When NbIrSi (F-43m) is calculated with PBEsol+DMFT, the calculated band gap Eg is 0.50 eV.

When Ca4MgTe5 (Immm) is calculated with LDA, the hole effective mass (harmonic mean over directions) is 0.291 m_e.

We ran HSE06 on HfAlC2 (P4/mmm) (+2.4% [001] uniaxial strain, lateral dimensions fixed) (remark: without LO-TO splitting) and found that its highest Γ-point phonon frequency is 605 cm⁻¹.

We ran HSE06 on Ga3N2As (P3m1) and found that its electronic density of states near the Fermi level (within about 0.2 eV) is 0.066 states/eV per atom.

We ran HSE06 on delafossite RhPdO2 (ε_[11-20] = -2%, uniaxial) and found that its V/N is 11.8 Å³ per atom.

When Li2ZnThTe4 (P2/m) is calculated with CAM-B3LYP (remark: without LO-TO splitting), the highest Γ-point phonon frequency is 282 cm⁻¹.

When Cd3Hg2Se4Te (Cm) is calculated with HSE06, the calculated band gap Eg is 0.58 eV.

When Ca4PNBr2 (P2/m) is calculated with r²SCAN, the conduction-band effective mass is 0.51 m_e.

We ran r2SCAN+rVV10 on Ge3S5Te (P31m) and found that its conduction-band effective mass is 0.32 m_e.

When InGa2BP4 (R3m) is calculated with r²SCAN, the frequency of the lowest Γ-point optical mode (negative values denote imaginary frequencies) is 54.70 cm⁻¹.

When MgZrIrTl (F-43m) is calculated with LDA, the conduction-band effective mass is 1.07 m_e.

When BiMoN3 (Cmcm) (-3% biaxial strain parallel to (001)) is calculated with HISS (remark: without LO-TO splitting), the highest Γ-point phonon frequency is 975 cm⁻¹.

When 2H β-gallium monoselenide (2 GPa) is calculated with rev-vdW-DF2, the frequency of the lowest Γ-point optical mode (negative values denote imaginary frequencies) is 28.09 cm⁻¹, the mean κ_lat (T = 300 K) is 13.65 W m-1 K-1, the lattice thermal conductivity perpendicular to the c axis at 300 K is 18.71 W m-1 K-1, the lattice contribution to the c-axis thermal conductivity at 300 K is 3.543 W m-1 K-1 and the directionally averaged lattice thermal conductivity at 300 K without isotope scattering is 14.28 W m-1 K-1. When GaSe (P-6m2) at ambient pressure is measured, the thermal conductivity is 16.2 W/(m K) (single crystal, in the basal plane, 300 K, read from curves of Guseinov & Rasulov 1966) and the thermal conductivity is 2 W/(m K) (single crystal, along c, 300 K, read from curves of Guseinov & Rasulov 1966). When GaSe (phase not stated) at ambient pressure is measured, the thermal conductivity is 9 W/(m K) (in the basal plane).

When CsK2Cu3As2 (R-3m) is calculated with LDA, the conduction-band effective mass is 0.25 m_e.

When Hf3Mn2In (Cmmm) is calculated with AM05, the frequency of the lowest Γ-point optical mode (negative values denote imaginary frequencies) is 53.03 cm⁻¹.

When HfTeSe2S2 (P-1) is calculated with r2SCAN+D3(BJ), the hole effective mass (harmonic mean over directions) is 0.225 m_e, the highest phonon frequency at q = 0 for the cell used in the calculation is 301.0 cm⁻¹ and the HfTeSe4–HfTeS4 mixing energy (C2/m endmembers as reference) is 3.750 meV/atom.

When HfZr2Al (I4/mmm) is calculated with optB88-vdW, the electronic density of states near the Fermi level (within about 0.2 eV) is 0.815 states/eV per atom and the Fermi-surface average of vF is 3.461 10⁵ m/s.

When Zn2Ge2P3Sb (C2) is calculated with DD-r2SCANH, the calculated band gap Eg is 1.37 eV.

We ran PET-OMat-S (machine-learned potential) on Nb2Zn (I4/mmm) (remark: without LO-TO splitting) and found that its highest Γ-point phonon frequency is 197 cm⁻¹.

We ran PBEsol on La3YB4S12 (Pm) and found that its static dielectric constant is 13.4.

When 2H-copper(I) aluminate (P63/mmc) (8 GPa) is calculated with rigid-ion Morse (force field), the V/N is 9.4 Å³ per atom. Experiment gives CuAlO2 (P63/mmc) at ambient pressure a volume of 9.99 Å³/atom (diffraction).

When tricalcium diarsenide (Ca3As2) (P-3m1) is calculated with PBEsol, the calculated lowest direct band-gap energy E_dir is 1.207 eV.

When Sc3AlO6 (R-3) is calculated with r2SCAN+D3(BJ), the V/N is 10.9 Å³ per atom.

When Mn5Si (Cmmm) (2 GPa) is calculated with OFR2, the calculated band gap Eg is 0.00 eV.